Calculated properties

Q: What does DFT (PBE) give for the (100) surface of MnFePdNi (space group Ama2) (6.5 Å film)?
A: The magnetic moment is 2.01 μB/atom.

Task: estimate the DFT (PBEsol) result for MnFePdSi (space group F-43m).
Answer: magnetic moment 1.23 μB/atom

Q: What does DFT-LDA give for Fe2Co (space group Fmmm)?
A: The magnetic moment is 2.18 μB/atom.

Q: What does DFT-LDA give for monoclinic Co₂Cu (space group C2/m)?
A: The magnetic moment is 0.95 μB/atom.

Task: estimate the revPBE result for a (111)-oriented fcc nickel surface (7.9 Å thick film).
Answer: magnetic moment 0.64 μB/atom

Task: estimate the DFT (PBEsol) result for a film with its surfaces parallel to the (100) planes of CrO₂ (chromium dioxide) (t ≈ 9 Å, outermost O atoms replaced with Se).
Answer: magnetic moment 0.69 μB/atom

Q: What does DFT (PBEsol) give for rhombohedral KCrS₂ (potassium chromium disulfide) (space group R3̄m)?
A: The magnetic moment is 0.75 μB/atom.

Task: estimate the DFT (PBE) result for a (001) slab of cubic TbN (terbium nitride) (space group Fm3̄m) (4.9 Å thick film).
Answer: magnetic moment 3.01 μB/atom

Q: What does DFT (PBE) give for a (112̄0)-oriented hexagonal CoFe surface (space group P6̄m2) (5.0 Å thick film)?
A: The magnetic moment is 2.27 μB/atom.

Q: What does rev-vdW-DF2 give for a (001)-oriented orthorhombic chromium monoboride surface (4.3 Å thick film)?
A: The magnetic moment is 0.30 μB/atom.

Task: estimate the DFT-LDA result for a (001)-oriented FeB-type manganese monoboride surface (8.1 Å thick film).
Answer: magnetic moment 0.69 μB/atom

Q: What does DFT (PBE) give for a film with its surfaces parallel to the (0001) planes of TaCo₃ (t ≈ 10 Å, outermost Co atoms replaced with Al)?
A: The magnetic moment is 0.13 μB/atom.

Q: What does DFT (PBE) give for monoclinic Mo₄W₂CoIr (space group Pm)?
A: The magnetic moment is 0.21 μB/atom.

Q: What does optB88-vdW give for trigonal VSe₂ (vanadium diselenide) (space group P3̄m1)?
A: The magnetic moment is 0.00 μB/atom.

Q: What does DFT (PBEsol) give for a (111)-oriented L12 TiCo₃ surface (4.1 Å thick film)?
A: The magnetic moment is 0.72 μB/atom.

Q: What does AM05 give for fct PtFe?
A: The magnetic moment is 1.62 μB/atom.
Experimentally, PtFe (P4/mmm) has a net moment of 1.7 μB/atom.